Computed values

DFT-PBE run on Hf2ZrNbO8 (hafnium zirconium niobium oxide) (P-4m2, No. 115) finished: enthalpy of formation = -3.19 eV atom⁻¹
DFT-PBEsol run on ordered AlP0.25Sb0.25As0.5 (I-4, No. 82), +0.8% biaxial strain in the (001) plane finished: lowest zone-centre optic mode frequency (negative when imaginary) = 88.62 cm⁻¹
PET-OMat-S (machine-learned potential) run on ordered In0.25Ga0.25Al0.5P (P3m1, No. 156), -1.5% biaxial strain in the (0001) plane finished: mean atomic volume = 21.7 Å³ per atom
SevenNet-0 (machine-learned potential) run on Cu3In2AlO6 (C2/m) finished: mean atomic volume = 12.9 Å³ per atom
DFT-PBEsol run on titanium dioxide (TiO2) (P3_121, No. 152), +1.6% uniaxial strain along [1-100] finished: unit-cell parameter a = 5.775 Å, lattice constant c = 6.225 Å, ρ_calc = 2.236 g/cc, average distance from each atom to its closest neighbor = 1.809 Å, shortest center-to-vertex distance in the O coordination polyhedron = 1.807 Å, distance from oxygen to the furthest atom in its first coordination sphere = 1.811 Å [experimental value: unstrained TiO2 (phase not stated): density 4.23 g/cm³ (fully dense)]
DFT-PBE run on ordered PbZr0.5Ti0.5O3 (Pmm2, No. 25), -1% biaxial strain in the (100) plane finished: calculated band gap = 2.31 eV
DFT-r2SCAN run on Pd2HgAg intermetallic (C2/m, No. 12), +1% biaxial strain in the (010) plane finished: mean atomic volume = 16.9 Å³ per atom
PET-OMat-S (machine-learned potential) run on Hf2Ti7 intermetallic (Amm2, No. 38), +3% uniaxial strain along [100] finished: ΔE vs. the undeformed cell = 10.27 meV per atom, stress along the uniaxial loading direction (positive for tension) = 5.827 GPa
PET-MAD-S 1.6 (machine-learned potential) run on NiCoGeSi (Pmc2_1, No. 26) finished: mean atomic volume = 12.3 Å³ per atom
r2SCAN+rVV10 run on ordered Mg0.5Cd0.25Zn0.25Se (P4/mmm, No. 123) finished: mean atomic volume = 20.6 Å³ per atom
PET-OMat-S+D3(BJ) (machine-learned potential) run on Al3Ga3P5As (P3m1, No. 156), -0.5% biaxial strain in the (0001) plane finished: ΔE vs. the undeformed cell = 0.567 meV per atom, mean in-plane stress (negative in compression) = -0.918 GPa
DFT (LDA) run on rock-salt SnSe (Fm-3m), +0.75% uniaxial strain along [001] finished: mean atomic volume = 26.5 Å³ per atom [experimental value: unstrained SnSe (Fm-3m): volume 27.27 Å³/atom (diffraction)]
DFT (LDA) run on K5AgS3 (potassium silver sulfide) (P-62m, No. 189) (remark: without LO-TO splitting) finished: ω_max(Γ) = 272 cm⁻¹
DFT (LDA) run on ScIn2GaO6 (R3) finished: enthalpy of formation = -2.38 eV atom⁻¹
SevenNet-l3i5 (machine-learned potential) run on NbBiO5 (niobium bismuth oxide) (Cc, No. 9) finished: incompressibility = 86 GPa
DFT-PBEsol run on molybdenum digermanide (MoGe2) (Pnma, No. 62), +3% biaxial strain in the (001) plane finished: unit-cell parameter a = 6.512 Å, unit cell dimension b = 3.538 Å, lattice constant c = 8.421 Å, ρ_calc = 8.258 g/cc, average distance from each atom to its closest neighbor = 2.604 Å, shortest center-to-vertex distance in the Mo coordination polyhedron = 2.554 Å [experimental value: MoGe2 (Pnma): a = 6.343, b = 3.451, c = 8.582 Å (diffraction, on the paper's own axes); unstrained MoGe2 (β, MoSi2 type, I4/mmm): density 8.91 g/cm³ (X-ray)]
DFT-PBEsol run on Co5Pt2Cu intermetallic (P3m1, No. 156), +1.5% biaxial strain in the (0001) plane finished: strain perpendicular to the (0001) plane = -1.093 %
DFT-PBE run on ScInN2 (P4/mmm) finished: lowest zone-centre optic mode frequency (negative when imaginary) = 145.2 cm⁻¹
r2SCAN+rVV10 run on Al2ZnP2I2 (R3m, No. 160), at 2 GPa finished: calculated band gap = 0.00 eV
DFT-r2SCAN run on MgMo4Al intermetallic (C2/m, No. 12), -1.2% biaxial strain in the (001) plane finished: distance from magnesium to the furthest atom in its first coordination sphere = 3.292 Å, strain perpendicular to the (001) plane = 1.140 %
DFT-HSE06 run on cobalt(II) iodide (CoI2), freestanding sheet, on the lattice of FeI2 (remark: doubtful: the run may have ended in a false, metastable or unconverged electronic or spin state) finished: largest local magnetic moment (spin contribution) = 1.339 μB
revTPSS run on ordered Ta0.5Nb0.5N (Cm, No. 8), +2.4% uniaxial strain along [001] finished: calculated band gap = 0.00 eV
DFT-r2SCAN run on sodium molybdate (Na2MoO4) (Fd-3m, No. 227), +2% biaxial strain in the (001) plane, other dimensions held (remark: without LO-TO splitting) finished: ω_max(Γ) = 899 cm⁻¹ [experimental value: unstrained Na2MoO4 (cubic spinel, Fd-3m): highest zone-centre phonon 888 cm⁻¹ (powder, 300 K, Raman spectroscopy)]
HSE06@PBE run on KLaZr2O6 (potassium lanthanum zirconium oxide) (Fm-3m, No. 225) finished: calculated band gap = 4.67 eV